First-principles data

| Crystal | Space group | System | Functional | Calculated Eg (direct) [eV] | experiment |
|---|---|---|---|---|---|
| monoclinic TaBiBa2O6 | - | biaxially strained by +3% in the (100) plane | GLLB-SC | 4.316 | TaBiBa2O6 (R-3): band gap 3.2 eV (film, 40 nm, optical absorption) |
| AlN | F-43m | +1.5% uniaxial strain parallel to [111] | PBE0 | 6.353 | AlN (F-43m): smallest direct gap 5.93 eV (film, spectroscopic ellipsometry) |
| AuAgCl4 | C2/c | biaxially strained by +2% in the (001) plane | SOGGA11-X | 3.845 | - |
| ZnAl2Te4 | P-42m | - | DFT-HSE06 | 2.316 | - |
| HgGa4P4Se | R3m | +0.75% biaxial strain in the (0001) plane | r2SCAN+D3(BJ) | 1.271 | - |
| PtTi3Se8 | P-3m1 | in the Hf3PtSe8 lattice | HISS | 0.978 | - |
| CuAu-ordered AlGaN2 | - | applied [100]–[001] shear of +2.25% | AM05 | 2.803 | - |
| InP | - | -2.25% biaxial strain in (110), no Poisson relaxation | DFT-HSE06 | 1.593 | unstrained InP (zincblende, F-43m): band gap 1.34 eV (300 K, direct) |
| Pt2SnS4Se2 | P3m1 | -3% uniaxial strain parallel to [1-100] | DD-PBE0 | 1.371 | - |
| Sc2CS | R3m | biaxially strained by +2% in the (0001) plane | DFT-HSE06 | 1.498 | - |
| BeCaGe | F-43m | - | GW (G0W0 from r2SCAN) | 2.109 | - |
| ZrTeHI | R3m | - | rVV10 | 1.686 | - |
| CaC2-II | C2/c | - | HISS | 4.684 | - |
| Pb2SnSe3 | P-3m1 | - | DFT-HSE06 | 0.390 | Pb2SnSe3 (alloy, Fm-3m): band gap 0.1 eV (film, doped, 2 K, infrared Landau-level magneto-spectroscopy) |
| Al2Ga2In3P7 | R3m | - | DFT-HSE06 | 1.950 | - |
| CsHgBiF6 | P3 | - | DD-RSH-CAM | 6.807 | - |